DFT results

crystal	symmetry	system	functional	remark	result	expt.
tetragonal BLiMgN2	I-4m2	-	r2SCAN	-	density 1.85 g/cm³; energy above competing phases -17 meV/atom; cohesive energy 4.89 eV/atom	BLiMgN2 (tetragonal): density = 1.81 g/cm³ (X-ray density)
orthorhombic OsSiTi	Ima2	-	r2SCAN	-	density 10.35 g/cm³; energy above competing phases -106 meV/atom; cohesive energy 6.66 eV/atom; states at Fermi level 0.28 per eV per atom	-
monoclinic ordered VI0.5Br1.5	Pc	-	r2SCAN	-	calculated band gap 1.60 eV	-
Mn3Cr2Se6	R-3	-	r2SCAN	-	largest atomic moment 4.31 μB; magnetisation 0.00 T; lead of parallel spins over the best other order -14.5 meV per magnetic atom	-
monoclinic AuSbTe	C2/m	-	PBEsol	-	density 9.77 g/cm³; states at Fermi level 0.35 per eV per atom	-
hexagonal BBeTa	P63/mmc	-	r2SCAN	-	net magnetic moment 0.00 μB/atom	-
tetragonal P4W5	I4/m	-	PBE	-	net magnetic moment 0.00 μB/atom	-
trigonal F3NaO3Th2	P3	-	HSE06	-	calculated band gap 5.97 eV	-
rhombohedral Mn2Na3O12Sb3	R3	-	r²SCAN+U	-	formation energy -1.86 eV/atom	-
monoclinic AlLaO5Ti	C2/m	-	r2SCAN	-	volume 10.9 Å³/atom	-
monoclinic AlCsS2	C2/c	-	r²SCAN+rVV10	-	net magnetic moment 0.00 μB/atom	-
orthorhombic Mg5Tl3Tm	Fmm2	-	r2SCAN	-	volume 23.9 Å³/atom	-
hexagonal RuSiTi	P-62m	-	r2SCAN	-	volume 14.2 Å³/atom	RuSiTi (Ima2): volume = 14.16 Å³/atom (diffraction)
Si2B2O7	C2	-	r2SCAN	-	volume 11.2 Å³/atom	-
Cs2Ba2V3F12	P-3	-	r²SCAN+U	-	largest atomic moment 2.24 μB; magnetisation 0.00 T; lead of parallel spins over the best other order -71.1 meV per magnetic atom	-
hexagonal STi	P-6m2	-	derived from r²SCAN and from the RPA on formation and cohesion (on PBE's orbitals)	-	correction by the RPA to the formation energy 0.04 eV per atom	-
orthorhombic Bi3CuSm5	Pnma	-	the free ion's multiplets	-	free f ion's effective moment at 300 K 1.6 μB	-
La3Ni2O6	I4/mmm	j: 0.5, double counting: following, kelvin: 600	PBEsol+DMFT at 600 K with J = 0.5 eV, paramagnetic	-	paramagnet's gap by DMFT 0.0 eV; mass enhancement by DMFT 2.3; electronic heat capacity coefficient γ by DMFT, per formula unit 11.6 mJ/(mol K²); paramagnet's largest lasting local moment along one axis by DMFT 0.3 μB; largest instantaneous local moment along one axis by DMFT 0.97 μB	-
rhombohedral Ba2FeO6Ru	R-3m	-	r2SCAN	-	calculated least direct gap 0.47 eV	-
RbCu2F6	I41/amd	-	r²SCAN+rVV10	-	volume 14.2 Å³/atom	-
PbLu2F8	P21/m	-	HSE06	-	calculated band gap 7.19 eV	-
BaPtSc2S6	P-1	-	r²SCAN+rVV10	-	net magnetic moment 0.00 μB/atom	-
CsVS2	Immm	no spin	r²SCAN+rVV10	-	volume 29.0 Å³/atom	-
rock-salt BaO	Fm-3m	-	HSE06	-	net magnetic moment 0.00 μB/atom	-
hexagonal C2LiTi3	P63/mmc	treated as non-magnetic	r2SCAN	-	bulk modulus 87 GPa	-
MnReBr6	Pnnm	-	r²SCAN+U	-	density 4.70 g/cm³; energy above competing phases -3 meV/atom	-
tetragonal Ag5NdPd2	I4/mmm	-	PBEsol	4f moments left out	net magnetic moment 0.00 μB/atom	-
TbAg3Cd3	Fmm2	-	r2SCAN	-	density 9.51 g/cm³; energy above competing phases 4 meV/atom; states at Fermi level 0.44 per eV per atom	-
orthorhombic FePW	Pnma	-	r2SCAN	the magnetic order is undecided	net magnetic moment 0.00 μB/atom	-
K2WCl4	P4/mmm	-	r²SCAN+U	-	formation energy -1.55 eV/atom	-
rock-salt MgO	-	treated as non-magnetic	r2SCAN	-	formation energy -2.97 eV/atom	MgO (Fm-3m): formation enthalpy = -597.98 kJ/mol (298 K)
trigonal GaInMnS4	P3m1	-	r2SCAN	-	largest atomic moment 3.96 μB; magnetisation 0.00 T; size of the spin polarisation at Fermi level 0.0 %; lead of parallel spins over the best other order -115 meV per magnetic atom	-